DFT results

* FeVO3 in R-3, no. 148: HSE06 volume 10.1 Å³ per atom
* SbSeI in Pnma: r2SCAN+rVV10 volume 32.0 Å³ per atom [expt.: volume = 31.15 Å³/atom (diffraction)]
* Ti6InSb in Pm-3: PBE volume 18.0 Å³ per atom
* K2NiP2 in Cmcm, no. 63: PBE volume 25.1 Å³ per atom [expt.: volume = 24.76 Å³/atom (diffraction)]
* Ca8Sc2Pd30Ge5 in R-3m, no. 166: r2SCAN volume 17.8 Å³ per atom
* NaCo2F6 in P1, no. 1: r2SCAN+U volume 12.5 Å³ per atom
* SnSi2O5 in C2/c, no. 15: r2SCAN volume 13.9 Å³ per atom
* La2CeO5 in Pnma, no. 62: r2SCAN volume 14.5 Å³ per atom
* CoFeO(PO4) in Imma, no. 74: r2SCAN volume 11.0 Å³ per atom [expt.: CoFeO(PO4) (Pnma): volume = 10.90 Å³/atom (diffraction)]
* monoclinic CuF2 in P21/c: r2SCAN+rVV10 volume 11.3 Å³ per atom [expt.: volume = 11.45 Å³/atom (diffraction)]
* SnB2O3F2 in P31m: PBE volume 11.2 Å³ per atom
* KFeO3 in R-3, no. 148: r2SCAN volume 13.0 Å³ per atom
* NaOH·4H2O in Pm, no. 6: r2SCAN+rVV10 volume 8.0 Å³ per atom
* Li2MnVO4 in Pc: r2SCAN+U volume 11.3 Å³ per atom
* V3Ni4Sb4 in I-42m: r2SCAN+rVV10 volume 17.6 Å³ per atom
* lithium tetrafluoroaluminate in Cmcm, no. 63: r2SCAN volume 10.9 Å³ per atom